Simulation summary

## Sr2TiRuO6 in P4/mmm, -1.5% uniaxial strain along [100]
DFT-PBE results
lattice parameter c: 3.902 Å
mass density: 5.732 g/cc
average nearest-neighbor distance: 2.116 Å
shortest O nearest-neighbour distance: 1.951 Å
maximum first-shell O–neighbour separation r_max: 1.994 Å
mean lateral strain ε_lat: 0.417 %

## ZnMgTe₂ in P3m1, -1.6% biaxial strain in the (0001) plane
DFT-PBE results
calculated minimum direct band gap: 1.422 eV

## Fe₃MoSr₄O₁₂ in P4/mmm
DFT-PBEsol results
formation enthalpy: -2.2 eV atom⁻¹

## TiSi3O8 in Cmmm
B3LYP results
calculated E_gap: 3.9 eV

## TlTi5Se8 in C2/m, at 2 GPa
PET-MAD-S 1.6 (machine-learned potential) results
volume per atom: 21 A^3/atom
lab value: TlTi5Se8 (C2/m) at ambient pressure: volume 21.22 Å³/atom (diffraction)

## ZnAgLa in P6̄m2
PET-OMat-S (machine-learned potential) results
volume per atom: 24 A^3/atom

## cubic potassium calcium trifluoride
DFT-r2SCAN results
lowest ω_opt(Γ) (< 0 if imaginary): -39.26 cm^-1

## WMoSe4 in P-6m2, +1.2% biaxial strain in the (0001) plane
GLLB-SC results
orientationally averaged effective hole mass (harmonic average): 0.844 m_0

## zinc-blende cadmium(II) selenide in F4̄3m
DFT-PBEsol results
mass density: 5.626 g/cc
average nearest-neighbor distance: 2.637 Å
lattice constant a: 6.091 Å
⟨dNN⟩ (Cd site, 4-fold coordination): 2.637 Å
lab value: density 5.66 g/cm³ (zinc blende), a = 6.08 Å (zincblende, 300 K)

## lithium zinc orthophosphate (LiZnPO₄) in I4̄
PET-OMat-S (machine-learned potential) results
volume per atom: 12 A^3/atom
lab value: LiZnPO4 (Cc): volume 11.97 Å³/atom (diffraction)

## Al₂GaRu₂Pt in Cmmm
PET-OMat-S (machine-learned potential) results
polycrystalline shear modulus in the Voigt-Reuss-Hill approximation: 97.81 GPa
Hill-averaged Young's modulus: 251.1 GPa

## antimony(III) sulfide (Sb₂S₃) in R3̄m
PBE+D3(BJ) results
bulk modulus B: 38 GPa
lab value: Sb2S3 (Pnma): bulk modulus 26.9 GPa (pressure-volume equation of state)

## TaTi2C3 in Immm
DFT-PBE results
volume per atom: 11 A^3/atom

## GeSi2O6 in C222, +1% uniaxial strain along [010]
DFT-PBE results
remark: doubtful
orientationally averaged effective hole mass (harmonic average): 2.828 m_0

## Fe2OF3 in Cmcm
LDA+U results
remark: not the ground state; doubtful
average DOS within approximately ±0.4 eV of the Fermi level: 0.326 states/eV per atom
spin polarisation near the Fermi level: -100 %

## cubic SrZrO3 in Pm-3m, at 1.5 GPa
PET-MAD-S 1.6 (machine-learned potential) results
lowest ω_opt(Γ) (< 0 if imaginary): -69.09 cm^-1

## fluorite cadmium(II) fluoride in Fm3̄m, -3% uniaxial strain along [110]
DFT-PBEsol results
energy relative to the unstrained structure: 2.924 meV per atom
σ_uniaxial (tensile > 0): -2.232 GPa

## PdTiSi₂ in Pmc2₁, -3.6% uniaxial strain along [001]
DFT-PBE results
volume per atom: 15 A^3/atom

## Zr₃Hf in P6₃/mmc, +1.6% biaxial strain in the (0001) plane, other dimensions held
BLYP results
average DOS within approximately ±0.2 eV of the Fermi level: 0.952 states/eV per atom

## Mg₃PAs in Pmm2, +1.5% biaxial strain in the (010) plane
HSEsol results
calculated E_gap: 1.9 eV

## CoFe₂LaSi₂ in P6/mmm
DFT-PBE results
lattice constant a: 9.227 Å
lattice parameter c: 3.584 Å

## Ge₃SiO₈ in P2/m, +1.6% biaxial strain in the (010) plane
PBE+D3(BJ) results
calculated E_gap: 2.0 eV

## ZnMgO₂ in P3m1, +0.5% biaxial strain in the (0001) plane
DFT-PBE results
strain along the (0001) plane normal: -0.523 %

## scheelite-type silver(I) perrhenate
DFT-r2SCAN results
volume per atom: 14 A^3/atom
lab value: volume 14.18 Å³/atom (297 K, diffraction)

## SiGe in P6̄m2, -1% biaxial strain in the (10-10) plane
DFT (LDA) results
lowest ω_opt(Γ) (< 0 if imaginary): 67.72 cm^-1

## R8 elemental silicon, +1% uniaxial strain along [0001], other dimensions held
PET-OMAD-S (machine-learned potential) results
lowest ω_opt(Γ) (< 0 if imaginary): 98.40 cm^-1

## VTeF2 in P4/mmm
r2SCAN+rVV10 results
remark: not the ground state
magnetic moment: 0.5 μB/atom

## h-magnesia in P6₃/mmc
DFT-PBEsol results
mass density: 3.015 g/cc
average nearest-neighbor distance: 2.018 Å
lattice constant a: 3.495 Å
lattice parameter c: 4.197 Å
shortest interatomic distance involving Mg: 2.018 Å
lab value: MgO (periclase, Fm-3m): density 3.58 g/cm³ (298 K)

## germanium(II) sulfide (GeS) in F4̄3m
r2SCAN+rVV10 results
volume per atom: 27 A^3/atom
lab value: GeS (Pnma): volume 20.54 Å³/atom (diffraction)

## MoHfO₅ in I4mm
DFT (LDA) results
calculated minimum direct band gap: 0.875 eV

## BaSrTi2O6 in Pm, at 6 GPa
DFT-PBEsol results
remark: doubtful: the cell may not be fully relaxed
electron effective mass: 0.58 m_0

## SnHfS₄ in P3m1, +1% biaxial strain in the (0001) plane
PET-OMat-S+D3(BJ) (machine-learned potential) results
volume per atom: 23 A^3/atom